First-principles data

## SrPdZnAl₂ (I4mm, tetragonal)
PBEsol results
bulk modulus: 71 GPa

## YAu₂Zn₃ (P6/mmm, hexagonal)
SOGGA results
density of states within about 0.2 eV of the Fermi level: 0.401 states/eV per atom

## ordered WS₀.₅Te₁.₅ (P3̄m1, trigonal)
rVV10 results
volume: 24.4 Å³/atom

## InGaAlAs₃ (P3m1, trigonal)
r2SCAN results
volume: 24.6 Å³/atom

## RbNaTe (P4/nmm, tetragonal)
LDA results
remark: doubtful: it includes the strain energy of another functional's geometry
energy of formation: -1.08 eV/atom

## NaAuC₂ (C2/m, monoclinic)
CAM-B3LYP results
calculated band gap: 4.30 eV

## HfCuIn (P6₃mc, hexagonal)
HSE06 results
density of states within about 0.2 eV of the Fermi level: 0.182 states/eV per atom
shear modulus (Hill average): 67.99 GPa
Young's modulus (Hill average): 169.1 GPa
elastic constant C11: 203.2 GPa
elastic constant C12: 78.64 GPa
elastic constant C13: 67.74 GPa

## Sc₂Bi₃Sb₃S₁₂ (R3, rhombohedral)
r2SCAN results
mean electron mass: 0.72 m_e

## TiNb (Imma, orthorhombic)
LAK results
volume: 18.6 Å³/atom

## SiGe₃S₆Se₂ (P1, triclinic)
LDA results
remark: doubtful: it includes the strain energy of another functional's geometry
energy of formation: -0.37 eV/atom

## ordered Ba₀.₅Ca₀.₅Te (P4/mmm, tetragonal)
r²SCAN+D3(BJ) results
mean electronic relative permittivity: 5.694
long-wavelength refractive index (mean over directions): 2.386

## Tl₂BaSn₂Te₄ (C2/m, monoclinic), under uniaxial strain of +3% in the [010] direction, other dimensions fixed
r²SCAN+rVV10 results
energy relative to the unstrained cell: 5.012 meV/atom
uniaxial stress, positive in tension: 1.437 GPa

## ZrNbBi (I4/mmm, tetragonal)
HSE06 results
energy of formation: -0.33 eV/atom

## Na₃VO₄ (sodium orthovanadate) (P4̄3m, cubic)
r2SCAN results
lattice constant a: 4.888 Å
density: 2.614 g/cm³
mean distance to the nearest neighbour: 1.932 Å
experiment: Na3VO4 (cubic): density 2.722 g/cm³

## Hf₂SnSiO₈ (I4̄m2, tetragonal)
PBEsol results
bulk modulus: 212 GPa

## MgHgZn₂Te₄ (P4̄m2, tetragonal)
r2SCAN results
remark: without LO-TO splitting
top optical phonon: 283 cm-1

## In₃AlAs₂Sb₂ (Cmm2, orthorhombic)
CAM-B3LYP results
calculated smallest direct gap: 2.783 eV

## CdZn2Se3 (Imm2), at 4 GPa
PBEsol results
remark: doubtful
mean electronic relative permittivity: 7.511
long-wavelength refractive index (mean over directions): 2.741

## zinc-blende CdTe (F-43m), -0.5% uniaxial strain along [111]
rMS-RPBEl results
volume: 35.7 Å³/atom
experiment: unstrained CdTe (F-43m): volume 34.01 Å³/atom (diffraction)

## MnIr2Ga (Fm-3m)
PBEsol results
volume: 13.6 Å³/atom

## In₃Al₂AsSb₄ (R3m, rhombohedral)
PBEsol+D3(BJ) results
energy of formation: -0.02 eV/atom

## LuMnNO (P4/mmm, tetragonal)
PBEsol results
remark: not the ground state
density of states within about 0.2 eV of the Fermi level: 0.230 states/eV per atom
mean Fermi velocity: 5.138 10⁵ m/s
spin polarisation near the Fermi level: -7.17 %
shear modulus (Hill average): 111.8 GPa
Young's modulus (Hill average): 273.1 GPa
elastic constant C11: 293.1 GPa

## Ti₃AlC₂N₂ (P3m1, trigonal)
HISS+SOC results
calculated band gap: 0.00 eV

## Pd₂AgCu₃ (P4/mmm, tetragonal)
PET-OMAD-S (machine-learned potential) results
bulk modulus: 155 GPa